Calculations on Mn [R3c, No. 161] with r2SCAN meta-GGA yield a G-modulus of 50.9 GPa, an E of 122 GPa, a lateral contraction ratio ν of 0.19, a crystallographic density D_x of 6.38 g/cm^3, a bulk modulus under hydrostatic loading of 66.3 GPa and a universal anisotropy index (5G_V/G_R + K_V/K_R − 6) of 0.93. Experimentally, Mn (I-43m) has a shear modulus of 79.43 GPa, a Young's modulus of 201 GPa (293 K) and a bulk modulus of 131 GPa (powder, X-ray diffraction in a diamond anvil cell to 42 GPa). Experimentally, Mn (bcc) has a density of 7.44 g/cm³ (293 K). Experimentally, Mn (cubic) has a Poisson's ratio of 0.24.

Calculations on ZrAgAuZn [F-43m, No. 216] with r2SCAN meta-GGA yield an absorptive part ε_2 of the interband dielectric function averaged from 800 to 2500 nm of 30.

Calculations on PbAcO2I [P21/m, No. 11] with r2SCAN+rVV10 yield an electron DOS effective mass of 0.58 m_e, a N_C (300 K) of 1.1e+19 cm⁻³, a splitting between the lowest and second-lowest conduction bands of 0.66 eV, a m_h* of 2.6 m_e, a m_h* (DOS) of 3.4 m_e and a N_v at 300 K of 1.6e+20 cm⁻³.

With r2SCAN meta-GGA, we obtain for Y3Co7Zn2 [R-3m, No. 166] an average atomic basin volume of yttrium from Bader analysis of 14.7 Å³, an average atomic basin volume of cobalt from Bader analysis of 15.6 Å³ and an average atomic basin volume of zinc from Bader analysis of 14.3 Å³.